Simulation summary

Cs2HfI6 (space group Fm-3m), +2% biaxial strain in the (110) plane / DFT (PBE) / cell volume per atom: 50.1 Å3/atom [experiment: unstrained Cs2HfI6 (Fm-3m): volume = 43.46 Å³/atom (diffraction)]